Computed values

Calculations on hexagonal LiTaB3 (P6/mmm) (treated as non-magnetic) with DFT (r2SCAN) yield a volume per atom of 10.5 A^3/atom.
Calculations on monoclinic LaAsP4 (P2_1/m) with DFT (r2SCAN) yield a volume per atom of 23.1 A^3/atom.
Measurements on Sr2P2Se6 (P21/c) find a volume of 26.68 Å³/atom (diffraction). With hybrid DFT (HSE06), we obtain for monoclinic Sr2P2Se6 (P2_1/c) a volume per atom of 27.5 A^3/atom.
Calculations on monoclinic TaNi4IrCuTe2 (C2/m) with DFT (r2SCAN) yield a volume per atom of 15.7 A^3/atom.
With DFT (r2SCAN), we obtain for trigonal Lu8Zr7N6 (P-31m) a volume per atom of 18.4 A^3/atom.
Measurements on YF3 (Pnma) find a volume of 11.96 Å³/atom (diffraction). With DFT (r2SCAN), we obtain for cubic YF3 (Pm-3m) a volume per atom of 20.6 A^3/atom.
Calculations on rhombohedral Zr2InCBi (R3m) with DFT (r2SCAN) yield a volume per atom of 20.8 A^3/atom.
Calculations on hexagonal SiTe (P6_3mc) with optB86b-vdW yield a volume per atom of 25.6 A^3/atom.
Calculations on triclinic PbTe15S7O52(SO4) (P1) (treated as non-magnetic) with r2SCAN+rVV10 yield a volume per atom of 14.3 A^3/atom.
With DFT (r2SCAN), we obtain for monoclinic HfZr3Sn4O12 (Pc) a volume per atom of 14.2 A^3/atom.
Calculations on trigonal SrLa2NiS2 (P-3m1) with DFT (r2SCAN) yield a volume per atom of 26.4 A^3/atom.
Calculations on triclinic MgMoO3 (P-1) with r2SCAN+U yield a volume per atom of 10.9 A^3/atom.